Simulation summary

Crystal & Symmetry & Case & measured & Functional & Cell volume per atom [Å3/atom] \\
\hline
InN4Y3 & R-3m & -2.4% uniaxial strain along [0001] & - & SevenNet-l3i5 (machine-learned potential) & 14.2 \\
Sr2MgReS6 & Fm-3m & - & - & DFT (PBE) & 22.3 \\
CdIn2Te4 & P1 & - & CdIn2Te4 (I-4): volume 34.10 Å³/atom (diffraction) & DFT (r2SCAN) & 36.3 \\
NiPt2Si2V & Pmc2_1 & - & - & DFT (PBE) & 14.2 \\